Simulation summary

| compound | space group | system | functional | cell volume per atom [Å^3/atom] | observed |
|---|---|---|---|---|---|
| SnHfS₄ | No. 164 | +0.8% uniaxial strain along [11-20] | rev-vdW-DF2 | 23 | - |
| VS₂ | No. 205 | -2% biaxial strain in the (001) plane | GGA-PBEsol | 15 | - |
| CsCl-type CsBr | No. 221 | at 1 GPa | PBE+D3(BJ) | 38 | - |
| BiSbO₄ | No. 115 | at 5 GPa | DFT-LDA | 12 | BiSbO4 (C2/c) at ambient pressure: volume = 12.86 Å³/atom (293 K, diffraction) |
| Nb₃TaP₄ | No. 12 | - | r²SCAN | 16 | - |
| LuNiFeO4 | R3m | -1% biaxial strain in the (0001) plane | PET-OMat-S (machine-learned potential) | 12 | - |
| NbTaO₅ | No. 6 | +3% biaxial strain in the (001) plane | PET-OMat-S (machine-learned potential) | 15 | - |
| TiO₂ | No. 154 | - | GGA-PBE | 20 | TiO2 (P42/mnm): volume = 10.39 Å³/atom (300 K, diffraction) |
| ReMoS₂Te₂ | No. 44 | +1.5% biaxial strain in the (001) plane | PET-OMAD-S (machine-learned potential) | 22 | - |
| LiTiO2 | P4/mmm | - | vdW-DF | 9 | - |
| Co₃Zr₃C₅ | No. 194 | - | GGA-PBE | 11 | - |
| GaInN₂ | No. 26 | -0.75% uniaxial strain along [010] | PET-MAD-S 1.6 (machine-learned potential) | 13 | - |
| ZnSnN2 | P-6m2 | - | rev-vdW-DF2 | 13 | - |
| In₂TeSe | No. 8 | Cm order with 56% unlike pairs | MACE-MPA-0+D3(BJ) (machine-learned potential) | 33 | - |
| Al₃B₅N₈ | No. 8 | +1% uniaxial strain along [100] | PET-OMat-S (machine-learned potential) | 8 | - |
| Mo₂S₃Se | No. 156 | - | PBE+D3(BJ) | 18 | - |